Simulation summary

With r2SCAN+rVV10, we obtain for CsNi3Te4 (P6/mmm, No. 191) (spin-restricted) an average volume per atom of 31 Å^3/atom.

With r2SCANh, we obtain for CuAl2O4 (I41/amd) an average volume per atom of 9 Å^3/atom. Experimentally, CuAl2O4 (Fd-3m) has a volume of 9.33 Å³/atom (diffraction).

With r2SCAN+rVV10, we obtain for ScTaO3S (P2/c) an average volume per atom of 13 Å^3/atom.

With r2SCAN, we obtain for TiNb3Te6 (P6322, No. 182) an average volume per atom of 26 Å^3/atom.